SnS<sub>4</sub> [P-1]
functional: derived from the RPA on formation and cohesion (on PBEsol's orbitals)
formation energy per S atom by the RPA: -0.34 eV

CuScO<sub>3</sub> [R-3]
functional: r²SCAN
volume: 10.6 Å³ per atom

hexagonal perovskite RbMgH3 [P63/mmc]
functional: r²SCAN
energy of formation: -0.34 eV per atom

orthorhombic perovskite cadmium metastannate
functional: r²SCAN
volume: 12.1 Å³ per atom

dimagnesium titanate [P4<sub>1</sub>22]
functional: r²SCAN
net moment: 0.00 μB per atom

LiLa<sub>2</sub>Co<sub>6</sub> [I4<sub>1</sub>/amd]
functional: GGA-PBE
volume: 15.4 Å³ per atom

beta-cristobalite-type germanium(IV) oxide [I-42d]
functional: GGA-PBE
volume: 16.8 Å³ per atom
experiment: GeO2 (P42/mnm): volume = 9.23 Å³/atom (diffraction)

KLi<sub>2</sub>AlF<sub>6</sub> [P6<sub>3</sub>/m]
functional: r²SCAN
density: 2.47 g/cm³
energy above competing phases: 21 meV/atom
cohesive energy: 4.75 eV/atom

LaNi<sub>3</sub>Al<sub>6</sub> [P6/mmm], spin polarization neglected
functional: r²SCAN
energy of formation: -0.41 eV per atom

MnHf3N3 [P4/mmm]
functional: r²SCAN
computed band gap: 0.00 eV

LiLu<sub>5</sub>Ti<sub>2</sub>O<sub>12</sub> [P2<sub>1</sub>/c], compare: mixture
functional: RPBE against the same mixture
energy in RPBE above the mixture of its competing phases: 70 meV per atom

Ta4GeTe2 [I4/mmm]
functional: GGA-PBE
volume: 21.3 Å³ per atom

Na5Fe4O8 [P1]
functional: r²SCAN
density: 3.44 g/cm³
energy above competing phases: 80 meV/atom
cohesive energy: 4.40 eV/atom

VReFe2 [F-43m], double counting: fixed, kelvin: 600
functional: PBEsol+DMFT at 600 K with a fixed double counting
magnetic ions' share of the states at the poorer edge of the gap by DMFT, taken as 0 if there is no gap or a wide band sets it: 0.0 %

CsFeO<sub>2</sub> [P6<sub>3</sub>mc]
functional: r²SCAN+U
largest atomic moment: 3.67 μB
magnetisation: 0.00 T
lead of parallel spins over the best other order: -364 meV per magnetic atom
experiment: CsFeO2 (Pbca): ordered moment = 3.9 μB (for Fe, neutron powder diffraction)

KAgCuO4 [C2/m], wavelength: 633, thickness: 10
functional: r²SCAN
yellowness b*: -17
chroma C*: 17
share of sunlight that a flat surface absorbs: 78 %
share of daylight that a film 10 nm thick passes: 82 %
width of the hyperbolic range of photon energy: 0.67 eV

NiCoO<sub>3</sub> [R-3m]
functional: r²SCAN
density: 5.77 g/cm³
energy above competing phases: 188 meV/atom
cohesive energy: 4.59 eV/atom

Cr<sub>2</sub>NiAs<sub>3</sub> [R-3c]
functional: r²SCAN
largest atomic moment: 2.75 μB
magnetisation: 0.00 T
size of the spin polarisation at Fermi level: 0.0 %
lead of parallel spins over the best other order: -41 meV per magnetic atom

stumpflite (PtSb)
functional: r²SCAN
density: 12.59 g/cm³
energy above competing phases: 12 meV/atom
cohesive energy: 4.54 eV/atom
states at Fermi level: 0.45 per eV per atom

Cu5Te3 [R-3m]
functional: rev-vdW-DF2
volume: 18.8 Å³ per atom

Rb<sub>3</sub>NaW<sub>2</sub>O<sub>8</sub> [P-3m1]
functional: HSE
computed band gap: 6.49 eV

AgZnSi<sub>3</sub>As<sub>5</sub> [P1]
functional: HSE
computed least direct gap: 1.40 eV

RbYZnO3 [R3m]
functional: HSE
computed band gap: 3.95 eV

CsCuSe [R-3c]
functional: r²SCAN+rVV10
energy of formation: -0.73 eV per atom